DFT results

PBE+U run on tetragonal Al4Ga4Fe4Eu (space group No. 139) finished: mean atomic volume = 15.1 Å³/atom
PBEsol run on rhombohedral nickel orthotellurate (Ni3TeO6) (space group No. 146), +2% biaxial strain in the (0001) plane finished: mean atomic volume = 10.4 Å³/atom; vs experiment: unstrained Ni3TeO6 (R3): volume 10.34 Å³/atom (diffraction)
PET-MAD-S 1.6 (machine-learned potential) run on tetragonal barium copper sulfur fluoride (BaCuSF) (space group No. 129) finished: mean atomic volume = 18.9 Å³/atom
r2SCAN+D4 run on bismoclite (bismuth oxychloride), +1% uniaxial strain along [001] finished: mean atomic volume = 18.8 Å³/atom; vs experiment: unstrained BiOCl (P4/nmm): volume 18.49 Å³/atom (293 K, diffraction)
MACE-MPA-0 (machine-learned potential) run on tetragonal In3Ag (space group No. 139), -2% biaxial strain in the (001) plane finished: mean atomic volume = 24.1 Å³/atom
MACE-MPA-0 (machine-learned potential) run on rhombohedral Ge5Si9 (space group No. 160), -4.5% biaxial strain in the (0001) plane finished: mean atomic volume = 20.0 Å³/atom
Stillinger-Weber (force field) run on triclinic Zn2HgCdS4 (space group No. 1), Cm order with 54% unlike pairs finished: mean atomic volume = 22.3 Å³/atom
EAM (force field) run on FeCoPtNi (space group Pmmm) finished: mean atomic volume = 11.7 Å³/atom
SevenNet-0+D3(BJ) (machine-learned potential) run on rhombohedral AuNa4KSb2 (space group No. 166) finished: mean atomic volume = 27.5 Å³/atom
PBE run on trigonal CaMg2SrH8 (space group No. 164) finished: mean atomic volume = 16.7 Å³/atom
PBE run on tetragonal Sn6CeLu (space group No. 123) finished: mean atomic volume = 26.1 Å³/atom
rigid-ion Morse (force field) run on orthorhombic ZnMg3O4 (space group No. 25) finished: mean atomic volume = 11.2 Å³/atom